compound, space group, case, functional, volume [A^3/atom], expt.
Th3N4, "R-3m, rhombohedral", -, r2SCAN meta-GGA, 17.0, volume 16.96 Å³/atom (diffraction)
Ga2Al4O9, "P-3c1, trigonal", -, r2SCAN+rVV10, 8.8, -
CaCu2V2O8, "P21/c, monoclinic", -, r2SCANh, 12.9, -
ZrP, Fm-3m, -, r2SCAN meta-GGA, 18.5, volume 18.30 Å³/atom (diffraction)
Ba3Ti2O7, "Fmm2, orthorhombic", -, r2SCAN meta-GGA, 14.4, -
HgCN2, "P21/c, monoclinic", -, r2SCAN+rVV10, 15.1, volume 15.25 Å³/atom (diffraction)
Ba7SrW8N24, P1, -, HSE06 hybrid DFT, 16.6, -
BaCu, "P63/mmc, hexagonal", -, r2SCAN+rVV10, 34.8, -
Ca3AlO, "Pm-3m, cubic", -, r2SCAN meta-GGA, 22.4, -
CsNdCuTe3, "Cmcm, orthorhombic", -, r2SCAN meta-GGA, 37.1, -
MnCo6Al5, "Cmmm, orthorhombic", -, r2SCAN meta-GGA, 11.4, -
ThSc2Mg, "Fm-3m, cubic", -, r2SCAN meta-GGA, 26.2, -
6-MnP4, P-1, -, r2SCAN meta-GGA, 14.5, volume 14.60 Å³/atom (diffraction)
Sc2CO, "R-3m, rhombohedral", -, r2SCAN meta-GGA, 12.0, -
Zr18BeC12, "Cm, monoclinic", no spin, r2SCAN meta-GGA, 15.5, -
Ba2ZnSb2, "Ibam, orthorhombic", -, r2SCAN+rVV10, 35.5, "volume 35.37 Å³/atom (200 K, diffraction)"
K2Ca2Si2O7, P63/mcm, -, r2SCAN meta-GGA, 15.1, -
LuBi3Ta12O36, "Cm, monoclinic", -, r2SCANh, 12.7, -
Ge4SeS3, P-1, -, r2SCAN+rVV10, 21.8, -
VO(PO4), "P4/nmm, tetragonal", -, r2SCAN meta-GGA, 11.8, VO(PO4) (Pnma): volume 11.87 Å³/atom (diffraction)
LiLa(CN2)2, "P21/m, monoclinic", -, r2SCAN meta-GGA, 12.8, -
ordered Sn0.5Ge0.5O2, "P21/c, monoclinic", -, r2SCANh, 10.5, -
ordered Ga0.75Al0.25N, "P-4m2, tetragonal", -, r2SCAN meta-GGA, 11.1, -
beta-InGaO3, -, -, r2SCAN meta-GGA, 12.3, InGaO3 (P63/mmc): volume 11.42 Å³/atom (diffraction)
SrSn2P2, R-3m, -, r2SCAN meta-GGA, 26.2, -
Y2Hf2N3, "R-3m, rhombohedral", -, DFT (PBEsol), 14.7, -
Y2GaSbO7, "Imma, orthorhombic", -, r2SCAN meta-GGA, 12.0, -
ordered AgGa0.5Al0.5Se2, "I-4, tetragonal", -, HSE06+D3, 23.8, -
Zn3Se2S, "Cc, monoclinic", -, r2SCAN meta-GGA, 21.6, -
LiPbI3, "P21/m, monoclinic", -, r2SCAN meta-GGA, 40.7, -
RbBaVS4, "P21/m, monoclinic", -, r2SCAN+rVV10, 28.2, -
K2ZrO3, "Pnma, orthorhombic", -, r2SCAN meta-GGA, 17.8, volume 18.20 Å³/atom (diffraction)